At the DFT-PBEsol level, wurtzite aluminium nitride (P6_3mc) shows an atomic volume of 10 A^3/atom. Measurements on AlN (P63mc) find a volume of 10.43 Å³/atom (diffraction).
At the PET-OMat-S (machine-learned potential) level, Zr3Sn3N8 (R-3m) shows a frequency of the lowest Γ-point optical mode (negative values denote imaginary frequencies) of 84.01 1/cm.
According to DFT (LDA), Sc2CuS3Se (P-6m2) (-1.5% uniaxial strain along [11-20]) has a calculated E_gap of 0.0 eV.
According to DFT-PBEsol, Li2TaPO6 (R3) has an atomic volume of 9 A^3/atom.
At the rev-vdW-DF2 level, beta-bismuth(I) iodide (C2/m) (+3.6% isotropic strain within the (100) plane) shows a m_e* of 0.14 m₀. Measurements on BiI (C2/m) find an electron mass of 0.15 m_e (2.6e+18 carriers per cm³, in the basal plane, Shubnikov-de Haas cyclotron mass).
According to HSE06@PBE, K2Be2AsSb (P-6m2) has a calculated E_g^dir of 1.317 eV.
According to PET-MAD-S 1.6 (machine-learned potential), Sn4As3 (R-3m) (+2.4% axial strain in the [1-100] direction) has an atomic volume of 26 A^3/atom. Experimentally, unstrained Sn4As3 (R-3m) has a volume of 24.76 Å³/atom (diffraction).
According to PW91, rock-salt CaO (Fm-3m) has an atomic volume of 14 A^3/atom. When CaO (Fm-3m) is measured, the volume is 13.94 Å³/atom (298 K, diffraction).
According to DFT (r2SCAN), HfV (R-3m) (remark: doubtful: it includes the strain energy of another functional's geometry) has a formation energy of 0.4 eV per atom.
According to GW (G0W0@PBE), HfTiS4 (P-3m1) has a calculated E_g^dir of 1.574 eV.
According to DFT-PBEsol, RuIrCo (P3m1) (at 6 GPa) has a calculated E_gap of 0.0 eV.
At the GW (G0W0@LDA) level, AlF3 (Pm-3m) (+3% uniaxial strain along [001]) shows a calculated E_g^dir of 12.96 eV. In the lab, unstrained AlF3 (R-3c) shows a band gap of 11.0 eV (approximate value).